First-principles data

compound & space group & case & theory & calculated E$_{g}$ [eV] & expt. \\
\hline
chalcopyrite AgAlS2 & I-42d & on the r2SCAN structure & PBE0 & 3.85 & band gap = 3.13 eV (single crystal, room-temperature gap) \\
scheelite-type PbWO4 & I41/a & on the r2SCAN structure & HSE06 with spin-orbit coupling & 4.17 & optical gap = 4.3 eV (exciton peak from polarized reflectivity) \\
calcite-type CoCO$_{3}$ & - & - & HSEsol & 4.14 & - \\
wolframite-type MgWO$_{4}$ & - & on the r2SCAN structure & QSGW with the vertex & 6.05 & band gap = 4.95 eV (77 K, excitation threshold of thermally stimulated luminescence) \\